1. VCr₇ in I4/mmm, (100) face, 8.0 Å thick layer: vdW-DF2 calculated band gap 0.00 eV
2. Na₂ThAg₂Se₄ in C2/m, (001) face, 13.9 Å thick layer: HSE06 hybrid DFT calculated band gap 2.15 eV
3. BiSb3Se4Te2 in Cm, sheet, 1 layer: HSE03 calculated band gap 1.22 eV
4. SrMgPdAg in R3m, (112̄0) face, 9.2 Å thick layer: HISS+SOC calculated band gap 0.00 eV
5. In₂Ga₃AsSb₄ in Imm2, (010) face, 6.6 Å thick layer: HISS calculated band gap 0.49 eV
6. Y2Cr2CSi2 in C2/m, (100) surface, 4.3 Å film: optPBE-vdW calculated band gap 0.00 eV
7. Fe2CoGe in F-43m, (110) surface, 4.0 Å film: DFT-LDA calculated band gap 0.00 eV
8. Ba2AuN2 in C2/c, (010) surface, 4.3 Å film: DFT (PBEsol) (remark: doubtful: the gap is so narrow that the bands may be crossed or inverted) calculated band gap 0.08 eV
9. SnGe₂ in I4₁/amd, (001) face, hydrogen-terminated film, 13.5 Å thick: HISS calculated band gap 1.10 eV
10. Co₃CuAl₂ in P4mm, (110) face, 7.9 Å thick layer: HISS calculated band gap 0.00 eV
11. KBr2 in C2/m: DD-r²SCANH calculated band gap 4.98 eV
12. Ag₂GeS₃ in Cc: HSE06 hybrid DFT calculated band gap 1.65 eV; vs observed: Ag2GeS3 (Cmc21): optical gap = 2.04 eV (extrapolated as for an indirect gap, at an unstated temperature, by diffuse reflectance, on a polycrystalline sample)
13. Sc₅Pd₄Al in P4/mmm, (101) face, 9.7 Å thick layer: WC calculated band gap 0.00 eV
14. InBN₂ in I4̄2d, (110) face, 6.3 Å thick layer: DFT-LDA calculated band gap 0.66 eV
15. Mn₄OsGe in Cmmm: r2SCAN meta-GGA calculated band gap 0.00 eV
16. Ta₅Ru in P4/mmm, (110) face, 4.5 Å thick layer: HSEsol+SOC calculated band gap 0.00 eV